Simulation summary

formula  space group  system  method  remark  result  experimental value
Sc2InYN4  Cmmm  -  GGA-PBEsol  -  calculated energy band gap 0.70 eV  -
intermetallic Ni3Ga  Pm-3m, cubic  -  OFR2  -  electronic DOS in a window of about ±0.2 eV centered on the Fermi energy 0.737 states/eV per atom; Fermi-surface average of vF 2.687 10⁵ m/s; degree of spin polarisation around EF -54.17 %; maximum spin magnetic moment on a single atom 0.299 μB  -
intermetallic FeBe3  P4/mmm, tetragonal  +1.6% [110] uniaxial strain, lateral dimensions fixed  MACE-MPA-0 (machine-learned potential)  not the ground state  highest phonon frequency at q = 0 for the cell used in the calculation 572.2 cm-1; E(ε) − E(0) 1.905 meV/atom; longitudinal stress in uniaxial tension (+) or compression (−) 4.565 GPa  -
SnCdSeTe  Pm, monoclinic  lattice parameters set to SnGeSeTe values  GGA-PBEsol  -  softest optical mode frequency at q = 0 (negative if unstable) 30.27 cm-1  -
LaPt2AgSi2 (lanthanum platinum silver silicide)  P-3m1, trigonal  -  MACE-MPA-0 (machine-learned potential)  without LO-TO splitting  highest Γ-point phonon frequency 268 cm-1  -
Ga2Al2N3P  P3m1  -  PET-OMat-S (machine-learned potential)  -  softest optical mode frequency at q = 0 (negative if unstable) 84.62 cm-1  -
Ge4As7N  R3, rhombohedral  lattice parameters set to Si4As7N values  GGA-PBEsol  -  electronic DOS in a window of about ±0.4 eV centered on the Fermi energy 0.261 states/eV per atom  -
In3AlSbPAs2  Cm  -  HSE  -  volume 27.7 Å3/atom  -
Cu2In2STeSe2  C2, monoclinic  -  PET-MAD-S 1.6 (machine-learned potential)  -  volume 25.0 Å3/atom  -
1T-PdTe2  -  uniaxial strain ∥ [11-20]: -1%  GGA-PBEsol  -  volume 23.8 Å3/atom  unstrained PdTe2 (P-3m1): volume 23.90 Å³/atom (113 K, diffraction)
YScCu2O4 (yttrium scandium copper oxide)  P-3m1, trigonal  -  GGA-PBEsol  without LO-TO splitting  highest Γ-point phonon frequency 733 cm-1  -
Ag3AsO4  P-43n, cubic  (001)-plane biaxial strain: +3%, cell clamped out of plane  PET-OMAD-S (machine-learned potential)  -  softest optical mode frequency at q = 0 (negative if unstable) -37.67 cm-1  -
Zr2TiSe3H3I3  Cm, monoclinic  -  MS-B86bl  -  electron effective mass 0.99 m_e  -
Cs2RbK3TeS2Se3  P1, triclinic  -  DFT-LDA  -  E_form -1.07 eV/atom  -
intermetallic AuCuIn4  P4/mmm, tetragonal  -  r²SCAN  -  softest optical mode frequency at q = 0 (negative if unstable) 67.60 cm-1  -
Si3GeN4O2  P1, triclinic  -  SevenNet-0 (machine-learned potential)  -  mixing energy relative to Si2N2O and Ge2N2O in the Cmc21 structure 1.725 meV/atom  -